Computed values

Zr2SnSiO8 (Pmmm, No. 47) / PBE0@PBE / calculated smallest direct gap: 4.296 eV
Ga3AlSb4 (P3m1) / HSE06@PBE / calculated smallest direct gap: 0.674 eV
In2Ga3N5 (C2, No. 5), -3% uniaxial strain along [010], other dimensions held / LDA / calculated smallest direct gap: 0.765 eV [lab value: In2Ga3N5 (alloy, P63mc): band gap 2.05 eV (film, optical transmission)]
Al3Ta3N8 (R-3m, No. 166) / HSE06 / calculated smallest direct gap: 2.698 eV
InOBr (Pmmn, No. 59), +4.5% uniaxial strain along [010] / GW (G0W0@PBE) / calculated smallest direct gap: 3.529 eV
Ga5AlN6 (Cm, No. 8), +2.4% biaxial strain in the (001) plane / PBE / calculated smallest direct gap: 1.753 eV
wurtzite GaAs, +0.75% biaxial strain in the (0001) plane / HSE06 / calculated smallest direct gap: 1.221 eV [lab value: unstrained GaAs (F-43m): band gap 1.42 eV (300 K, bulk)]
MoW2S3Se3, nanosheet / rVV10 / calculated smallest direct gap: 1.715 eV
HfTiCl8 (P2), +3% uniaxial strain along [001] / HSE06 / calculated smallest direct gap: 3.693 eV
cubic SrTiO3 (Pm-3m, No. 221), -1.2% uniaxial strain along [110] / r²SCAN / calculated smallest direct gap: 2.725 eV [lab value: unstrained SrTiO3 (cubic perovskite, Pm-3m): smallest direct gap 3.77 eV (single crystal, 300 K, spectroscopic ellipsometry)]
Bi2S3, nanosheet, +6% uniaxial strain along a shortest lattice vector, other dimensions held / PBE / calculated smallest direct gap: 1.270 eV
ScSnGeSbSe5 (P3m1), -2% biaxial strain in the (0001) plane / r2SCAN0 / calculated smallest direct gap: 1.591 eV
InPS4 (I-4, No. 82), -3% uniaxial strain along [001] / PBE0@PBE / calculated smallest direct gap: 4.239 eV [lab value: unstrained InPS4 (I-4): band gap 3.44 eV]
M'-YTaO4 (P2/c, No. 13), +2% uniaxial strain along [010] / HSE06@PBE / calculated smallest direct gap: 6.334 eV [lab value: unstrained YTaO4 (C2/c): optical gap 5.0 eV (single crystal, absorption edge from Tauc plots of polarized transmittance)]
SiO2 (Pna21, No. 33) / RPBE / calculated smallest direct gap: 5.930 eV [lab value: SiO2 (P42/mnm): optical gap 8.75 eV (single crystal, 290 K, optical absorption threshold)]
GeSi2N4 (Pm) / PBE / calculated smallest direct gap: 3.753 eV
Cu2InGaO4 (P-3m1, No. 164), -1.2% uniaxial strain along [1-100] / HSE06 / calculated smallest direct gap: 3.015 eV
CdSnO3 (R-3, No. 148), on the lattice of CoSnO3 / PBE / calculated smallest direct gap: 1.943 eV [lab value: unstrained CdSnO3 (ilmenite, R-3): band gap 3.07 eV]
3R-MoTe2 (R3m) / HSE06 / calculated smallest direct gap: 1.457 eV [lab value: MoTe2 (P63/mmc): smallest direct gap 1.06 eV (spectroscopic ellipsometry)]
GeSe, nanosheet / HSEsol / calculated smallest direct gap: 1.224 eV
InGaAs2 (Cm, No. 8), +1.6% uniaxial strain along [010] / PBE (remark: doubtful: the gap is so narrow that the bands may be crossed or inverted) / calculated smallest direct gap: 0.052 eV [lab value: unstrained Ga0.5In0.5As (alloy, F-43m): band gap 0.81 eV]
In3GaSe4 (P3m1), +1% biaxial strain in the (11-20) plane, other dimensions held / HSE06@PBE / calculated smallest direct gap: 0.923 eV
orthorhombic PbCl2 / PBE / calculated smallest direct gap: 3.974 eV [lab value: band gap 4.86 eV (orthorhombic, 5 K, from n=1 and n=2 excitons, assumed hydrogenic, exciton series)]
GaAlN2 (R3m, No. 160) / LAK / calculated smallest direct gap: 3.462 eV